Simulation summary

## Sn₂In₂Mg₅ [C2/m]
r²SCAN results
remark: metallic, and in good metals electrons carry most of the heat
B/G ratio: 2.29
longitudinal speed of sound: 4.00 km/s
shear wave velocity: 2.10 km/s
average sound velocity: 2.35 km/s
Debye temperature: 242 K
κL,min: 0.55 W/mK

## NiP [Cmc21]
r²SCAN results
density of states at the Fermi level: 0.37 per eV per atom

## CuV₂P₄O₁₄ [P2₁/c]
r2SCAN+U results
effective valence band density of states (300 K): 1.7e+20 per cm³
separation of the two highest valence bands in the VBM spin channel: 0.00 eV
magnitude of the VBM offset between spin channels: 1.36 eV

## Sr₄Sb₆O₁₉ [I23]
r²SCAN results
C11: 207 GPa
C12: 37.1 GPa
C44: 34.4 GPa

## CuCa [R3̄m]
r2SCAN+rVV10 results
intensity reflection coefficient at 450 nm: 48 %
intensity reflection coefficient at 550 nm: 71 %
intensity reflection coefficient at 633 nm: 75 %
intensity reflection coefficient at 650 nm: 75 %

## Co₂Hf₃ [Immm]
r²SCAN results
ε2^inter(3 eV): 15
ε2^inter(5 eV): 8.8

## Zr₃YC₂S₂ [P3m1]
r²SCAN results
ρ × λ (worst axis): 67.2 ×10⁻¹⁶ Ω m²

## Bi₂Ca₂O₂Se₃ [C2/m]
r²SCAN results
remark: elastically unstable
C44: 12.5 GPa
C55: 28.3 GPa
C66: -6.5 GPa
C15: -1.6 GPa
C25: 7.2 GPa
C35: 8.4 GPa

## Co₅Ti₂SiB₂ [P4/mbm]
r²SCAN results
Ti-3d N(EF) per eV per Ti atom: 0.75
Co-3d N(EF) per eV per Co atom: 0.36
Si-3p N(EF) per eV per Si atom: 0.092
B-2p N(EF) per eV per B atom: 0.17

## Zn₂NBr [Pna2₁]
HSE06 results
theoretical band gap: 3.4 eV
experimental value: band gap 3.28 eV

## SnBiAg₂Te₄ [P2/m]
r2SCAN+rVV10 results
D(EF) with spin-orbit interaction: 0.22 per eV per atom

## NiCoTe₂O₆ [C2]
r2SCAN+U results
modulus of rigidity (G): 22.9 GPa
E-modulus: 59.3 GPa
Poisson's ratio ν: 0.30
density ρ: 5.44 g cm⁻³
bulk modulus −V(∂P/∂V): 39.1 GPa
universal elastic anisotropy index: 2.8

## Zn₈Nb₃Zr [P3m1]
r²SCAN results
average QTAIM charge of Zr: 1.29 e
average QTAIM charge of Nb: 0.62 e
average QTAIM charge of Zn: -0.39 e

## AuLiRb₂H₄ [Fddd]
r2SCAN shifted to the HSE06 gap results
photon energy hν at the 1 per micron onset of direct absorption: 3.27 eV
theoretical offset of the absorption onset above the band gap: 0.33 eV
photon energy hν at the 10 per micron onset of direct absorption: 3.85 eV
589 nm absorption coefficient due to k-conserving transitions: 0.00 per μm
ideal solar conversion efficiency of a 0.5 micron thick PV cell without phonon-assisted absorption: 2.2 %

## Hg₄BaK [Imm2]
r²SCAN results
ε2^inter(0.5 eV): 77
ε2^inter(0.75 eV): 31
ε2^inter(1 eV): 19
ε2^inter(1.25 eV): 16
ε2^inter(1.5 eV): 12
ε2^inter(2 eV): 14

## GaPd₂LaGe [P4/nmm]
r²SCAN results
EFG tensor eigenvalue Vzz for La: 3.93 ×10²¹ V/m²
ηQ(La): 0.00
modulus of the lanthanum nuclear quadrupole coupling e²Qq/h: 19.6 MHz
La NQR frequency ν_NQR (highest line): 4.20 MHz
EFG tensor eigenvalue Vzz for Ga: -2.30 ×10²¹ V/m²
ηQ(Ga): 0.00

## Sn₂InMnSe₅ [Cmc2₁]
r2SCAN+rVV10 results
ħω_p: 1.01 eV
rms electron group velocity at EF: 2.68 ×10⁵ m/s
bulk resistivity × electron mean free path: 137 ×10⁻¹⁶ Ω m²
min. plasma freq.: 0.36 eV
largest intraband plasma frequency: 1.30 eV
ρλ along the most favorable axis: 83.9 ×10⁻¹⁶ Ω m²

## AgRbCl₂ [Cmcm]
r2SCAN+rVV10 shifted to the HSE06 gap results
photon energy hν at the 1 per micron onset of direct absorption: 3.81 eV
theoretical offset of the absorption onset above the band gap: 0.20 eV
photon energy hν at the 10 per micron onset of direct absorption: 5.18 eV
589 nm absorption coefficient due to k-conserving transitions: 0.00 per μm
ideal solar conversion efficiency of a 0.5 micron thick PV cell without phonon-assisted absorption: 0.3 %

## In₂Ir₃S₂ [R3̄m]
r²SCAN results
modulus of rigidity (G): 64.5 GPa
E-modulus: 166 GPa
Poisson's ratio ν: 0.29
density ρ: 11.4 g cm⁻³
bulk modulus −V(∂P/∂V): 129 GPa
universal elastic anisotropy index: 0.26

## Ra3Co(CN)3 [P63/m]
r²SCAN results
minimum C–N interatomic distance: 1.24 angstrom
minimum Co–C interatomic distance: 1.75 angstrom
minimum Ra–N interatomic distance: 2.86 angstrom

## Y3Se2S2 [C2/m]
r2SCAN+rVV10 results
average QTAIM charge of Y: 1.90 e
average QTAIM charge of Se: -1.44 e
average QTAIM charge of S: -1.41 e

## CsCrP₂O₈ [C2/m]
HSE06 results
theoretical minimum direct energy gap: 0.41 eV

## Ga₃Fr [I4̄m2]
r²SCAN results
bulk modulus B: 34 GPa

## C11H14N2OS [P-1]
r2SCAN+rVV10 results
energy above the convex hull: 131 meV per atom
energy of cohesion: 4.75 eV per atom
density ρ: 1.39 g cm⁻³